First-principles data

Compound, Space group, Case, Functional, Remark, Result, experiment
MoSeTe, Pnma, -, rVV10, -, cell volume per atom 24.3 Å³ per atom, -
(1 0 0) PtTiSiGe surface, Pmn2₁, 5.4 Å film, GGA-PBEsol, doubtful: it includes the strain energy of another functional's geometry, surface energy γ 1.74 J/m², -
CrFeNiCu, P4mm, "(110) surface, 3.4 Å film", GGA-PBE, -, magnetic moment per atom 0.81 μB per atom, -
Nb₆BC₃, C2, -, r2SCAN+D3(BJ), -, D(E) averaged from about 0.4 eV below to about 0.4 eV above E_F 0.379 states/eV per atom, -
(1 0 0) LiP₅ surface, Pna2₁, 5.2 Å film, GGA-PBE, -, mean NN distance 2.269 Å; z_max − z_min of the slab's atomic positions 3.793 Å; smallest interatomic separation 2.202 Å, -
ordered SnS₀.₅Se₀.₅, P2₁/m, "sheet, 1 layer", PBE0@PBE, -, calculated min. direct gap 2.042 eV, -
ordered TaSe₁.₅Te₀.₅, P3m1, "arsenic-for-selenium substitution (site 2 of 6), 1 in 18", DFT-LDA, doubtful: it includes the strain energy of another functional's geometry, substitution energy 0.94 eV, -
ordered Hf₀.₇₅Zr₀.₂₅N, Imm2, -, PET-OMat-S (machine-learned potential), -, G_VRH 143.5 GPa; polycrystalline Young's modulus (Hill) 358.4 GPa; Voigt-Reuss-Hill Poisson ratio ν_VRH 0.249; polycrystalline longitudinal elastic wave velocity v_l 5.985 km/s; transverse elastic wave velocity in the polycrystal 3.461 km/s; Debye temperature from elastic wave velocities 502.0 K, -
GaAlNP, R3m, "(11-20) surface, 7.1 Å film", PBE+D3(BJ), -, valence band maximum below the vacuum level 5.40 eV, -
(0 1 0) MoHfO₅ surface, Cm, 3.8 Å film, r²SCAN, -, CBM depth below vacuum 4.25 eV, -
Co, -, "(001) film, about 14 Å thick, with Ni for the outermost Co", LDA (VWN), -, D(E) averaged from about 0.2 eV below to about 0.2 eV above E_F 1.255 states/eV per atom; spin polarization near the Fermi level -72.26 %; max. atomic spin moment m_s 1.645 μB, -
Nb₂Hf₃CN₄, R3̄m, "neutral niobium-on-hafnium antisite (site 2 of 2), 40-atom cell", GGA-PBEsol, -, D(E) averaged from about 0.4 eV below to about 0.4 eV above E_F 0.341 states/eV per atom, -
ordered W₀.₅Mo₀.₅Se₂, P6̄m2, -, DFT-LDA, -, calculated width of the largest electronic gap close to E_F 0.730 eV; calculated occupied-unoccupied gap 0.730 eV, "W0.5Mo0.5Se2 (monolayer, P63/mmc): optical gap 1.57 eV (monolayer, 300 K, photoluminescence)"
brunogeierite (GeFe₂O₄), -, -, RPBE, -, D(E) averaged from about 0.4 eV below to about 0.4 eV above E_F 0.453 states/eV per atom; spin polarization near the Fermi level -99.12 %; max. atomic spin moment m_s 3.522 μB, "ordered moment 3 μB (for Fe, give or take 0.1, in a non-coplanar order with six propagation vectors, by neutron diffraction, on a single crystal)"
SnNi₂Sc₂Te, R3m, "neutral tin-on-tellurium antisite, 24-atom cell, from the pure elements", GGA-PBEsol, -, formation enthalpy 0.75 eV, -
BAlPSb, Pmm2, -, GGA-PBE, -, cell length a 3.543 Å; b-axis length 3.851 Å; lattice constant c 5.690 Å, -